[r2SCAN+D3(BJ)] AlTe (Fm-3m): volume = 24.4 Å³ per atom
[r²SCAN] chalcopyrite CuInSe2 (I-42d), +1.6% biaxial strain in the (110) plane: volume = 25.0 Å³ per atom [measured: unstrained CuInSe2 (I-42d): volume 24.30 Å³/atom (293 K, diffraction)]
[PET-OMat-S (machine-learned potential)] tetragonal BeZnSnPbSb4 (I-4, #82): volume = 31.3 Å³ per atom
[GGA-PBEsol] triclinic Ga4Te5Se (P1, #1): volume = 29.8 Å³ per atom
[GGA-PBEsol] tetragonal MgCd3O4 (I4/mmm, #139): volume = 12.3 Å³ per atom
[PBEsol0+SOC] orthorhombic Sr2SnTe3Se (Ama2, #40): volume = 34.6 Å³ per atom
[GFN1-xTB (tight binding)] tetragonal Al4P3Sb (I-42m, #121): volume = 22.0 Å³ per atom
[r²SCAN] ZrMo2O8 (C2/c): volume = 13.1 Å³ per atom [measured: volume 13.00 Å³/atom (diffraction)]
[PET-MAD-S 1.6 (machine-learned potential)] monoclinic SrSbS2Cl (C2/m, #12): volume = 29.3 Å³ per atom
[r2SCAN+D3(BJ)-ATM] tetragonal LuSb2O4Cl (P4/mmm, #123): volume = 15.2 Å³ per atom
[HSE] Gd2S3-type Sc2O3 (Pnma): volume = 10.3 Å³ per atom [measured: Sc2O3 (Ia-3): volume 11.80 Å³/atom (diffraction)]
[r²SCAN] tetragonal AlB4N5 (I-4m2, #119), external pressure of 10 GPa: volume = 6.5 Å³ per atom
[MACE-MPA-0 (machine-learned potential)] tetragonal PrMn2Ge2 (I4/mmm, #139): volume = 18.2 Å³ per atom
[HSE] TaPd5 (Cmmm), +1.6% biaxial strain in the (010) plane: volume = 15.3 Å³ per atom
[rigid-ion Morse (force field)] Ba3Ti2O7 (Fmm2), at 7.5 GPa: volume = 13.5 Å³ per atom
[HISS+SOC] NbWTiC3 (P3m1): volume = 13.0 Å³ per atom
[GGA-PBEsol] trigonal NaIrS2 (P-3m1, #164): volume = 17.8 Å³ per atom
[HSE12] hexagonal Sc3AlN (P6_3/mmc, #194): volume = 17.7 Å³ per atom
[r²SCAN] rhombohedral CuAl4GaO8 (R3m, #160): volume = 9.4 Å³ per atom
[HSE] tetragonal GaSc4N5 (I-4, #82): volume = 13.8 Å³ per atom
[r2SCAN+rVV10] tetragonal Sc3Pd2Ni (P4/mmm, #123): volume = 16.9 Å³ per atom
[PET-MAD-S 1.6 (machine-learned potential)] orthorhombic MgCd2SSe2 (Immm, #71): volume = 21.3 Å³ per atom
[PBEsol+D3] In2Ga3P5 (I-4m2): volume = 22.2 Å³ per atom
[PET-OMAD-S (machine-learned potential)] tetragonal InAl3Sb4 (I-42m, #121): volume = 30.3 Å³ per atom